Calculated properties

[DFT (PBE)] trigonal Te: lattice constant a = 4.516 angstrom, c-axis length = 5.954 angstrom, theoretical density = 6.044 g/cm3, nearest-neighbor distance averaged over all atoms = 2.891 angstrom, shortest nearest-neighbor distance = 2.891 angstrom [experiment: a = 4.457, c = 5.926 Å (hexagonal A8), density 6.2316 g/cm³ (hexagonal, 298 K, X-ray density)]
[DFT (PBE)] wurtzite MgTe, -0.5% biaxial strain in the (0001) plane: lattice constant a = 4.585 angstrom, c-axis length = 7.529 angstrom [experiment: unstrained MgTe (wurtzite, P63mc): a = 4.54, c = 7.39 Å (298 K)]
[DFT (PBE)] NiAl (space group P213): lattice constant a = 4.626 angstrom, theoretical density = 5.750 g/cm3, nearest-neighbor distance averaged over all atoms = 2.415 angstrom, shortest nearest-neighbor distance = 2.415 angstrom [experiment: NiAl (Pm-3m): density 5.9 g/cm³ (298 K)]
[DFT (PBE)] ordered Mg₀.₅Hg₀.₅S (space group #160), Cl(S) defect (next to 1 Hg and 3 Mg), substitution level 1/14: lattice constant a = 4.190 angstrom, c-axis length = 20.25 angstrom, average bond length at the dopant site (4 nearest neighbors) = 2.868 angstrom, lattice volume change on a per-atom basis = 2.923 %
[DFT-LDA] Nb₂TaZrN₄ (space group #156), Bi(Nb) defect (site 1 of 2), -2.4% biaxial strain in the (0001) plane, 1/8 doping: lattice constant a = 2.909 angstrom, average bond length at the dopant site (6 nearest neighbors) = 2.365 angstrom, lattice volume change on a per-atom basis = 1.636 %
[DFT (PBEsol)] HfSeTe, P(Se) defect in a sheet, substitution level 1/12: lattice constant a = 3.789 angstrom, thickness t measured between outermost atomic centres = 3.351 angstrom, average bond length at the dopant site (3 nearest neighbors) = 2.491 angstrom, change in the in-plane area per atom = -0.313 %
[DFT (PBE)] cubic ZrBaO₃: lattice constant a = 4.236 angstrom, theoretical density = 6.042 g/cm3, nearest-neighbor distance averaged over all atoms = 2.293 angstrom, average distance between Ba and its 12 nearest neighbours = 2.995 angstrom [experiment: a = 4.199 Å (cubic perovskite), density 6.26 g/cm³ (cubic, theoretical density)]
[DFT (PBE)] Si3C (space group P3m1): lattice constant a = 3.416 angstrom, c-axis length = 5.909 angstrom, theoretical density = 2.677 g/cm3, nearest-neighbor distance averaged over all atoms = 2.037 angstrom, shortest nearest-neighbor distance = 1.930 angstrom
[DFT (PBE)] Ba2ScTaO6 (space group Amm2): lattice constant a = 8.393 angstrom, cell length b = 5.877 angstrom, c-axis length = 5.888 angstrom
[DFT (r2SCAN)] PtBaSi₃ (space group #107): lattice constant a = 4.429 angstrom, c-axis length = 10.06 angstrom [experiment: a = 4.409 Å (X-ray powder diffraction)]
[DFT (r2SCAN)] AlIn₂P₂As (space group #156): lattice constant a = 4.118 angstrom, c-axis length = 10.12 angstrom
[DFT (r2SCAN)] ordered WGe₀.₅Si₁.₅ (space group #10): lattice constant a = 4.562 angstrom, cell length b = 4.585 angstrom, c-axis length = 7.938 angstrom
[DFT (PBEsol)] PdCs₂F₆ (space group #225): lattice constant a = 8.959 angstrom, theoretical density = 4.492 g/cm3, nearest-neighbor distance averaged over all atoms = 2.207 angstrom, average distance between Cs and its 12 nearest neighbours = 3.183 angstrom [experiment: a = 9.01 Å (cubic)]
[DFT (PBE)] AlSc2N3 (space group I4/mmm), Se substituting for N (next to 1 Al and 5 Sc), 6.67% Se: lattice constant a = 3.263 angstrom, c-axis length = 13.05 angstrom, average bond length at the dopant site (6 nearest neighbors) = 2.504 angstrom, lattice volume change on a per-atom basis = 8.467 %
[rev-vdW-DF2] Mo4STe7 (space group P3m1), Sn substituting for Mo (site 2 of 4), 1 in 12: lattice constant a = 3.554 angstrom, c-axis length = 27.40 angstrom, average bond length at the dopant site (6 nearest neighbors) = 2.868 angstrom, lattice volume change on a per-atom basis = 2.877 %
[DFT (PBE)] ordered Cs₂Sb₁.₅P₁.₅ (space group #8): lattice constant a = 9.950 angstrom, cell length b = 10.97 angstrom, c-axis length = 9.653 angstrom, theoretical density = 3.593 g/cm3, nearest-neighbor distance averaged over all atoms = 2.945 angstrom, β (conventional cell) = 119.8 °
[DFT (PBE)] AlInCu₂S₄ (space group #82): lattice constant a = 5.461 angstrom, c-axis length = 10.90 angstrom
[DFT (PBEsol)] 2H-Ge, Sb(Ge) defect, biaxial ε∥ = +1.5% on (0001), 25% Sb: lattice constant a = 4.068 angstrom, c-axis length = 7.389 angstrom, average bond length at the dopant site (4 nearest neighbors) = 2.705 angstrom, lattice volume change on a per-atom basis = 12.47 %
[DFT-LDA] ordered Sn₀.₂₅Si₀.₇₅ (space group #115), In(Sn) defect, In doping level: 10%: lattice constant a = 3.989 angstrom, c-axis length = 5.717 angstrom, average bond length at the dopant site (4 nearest neighbors) = 2.525 angstrom, lattice volume change on a per-atom basis = -0.080 %
[DFT (PBE)] ordered Mg₀.₅Zn₀.₅O (space group #156), N(O) defect (next to 3 Mg and 1 Zn), substitution level 1/18: lattice constant a = 3.299 angstrom, c-axis length = 5.233 angstrom, average bond length at the dopant site (4 nearest neighbors) = 2.022 angstrom, lattice volume change on a per-atom basis = 0.638 %
[DFT (PBE)] TaNbS4, sheet: lattice constant a = 3.383 angstrom, cell length b = 5.859 angstrom, nearest-neighbor distance averaged over all atoms = 2.478 angstrom, thickness t measured between outermost atomic centres = 3.071 angstrom, average distance between Ta and its 6 nearest neighbours = 2.476 angstrom
[DFT (PBE)] TaTiO₄ (space group #119): lattice constant a = 3.933 angstrom, c-axis length = 9.863 angstrom, theoretical density = 6.374 g/cm3, nearest-neighbor distance averaged over all atoms = 2.008 angstrom, shortest nearest-neighbor distance = 2.002 angstrom
[DFT (PBE)] SnGeSi (space group #8): lattice constant a = 13.92 angstrom, cell length b = 4.208 angstrom, c-axis length = 5.959 angstrom, theoretical density = 4.613 g/cm3, nearest-neighbor distance averaged over all atoms = 2.481 angstrom, β (conventional cell) = 115.2 °
[DFT (r2SCAN)] β-TaNO (space group P21/c): lattice constant a = 4.979 angstrom, cell length b = 5.043 angstrom, c-axis length = 5.195 angstrom, β (conventional cell) = 99.57 ° [experiment: a = 4.968, b = 5.037, c = 5.185 Å (powder, on the paper's own axes)]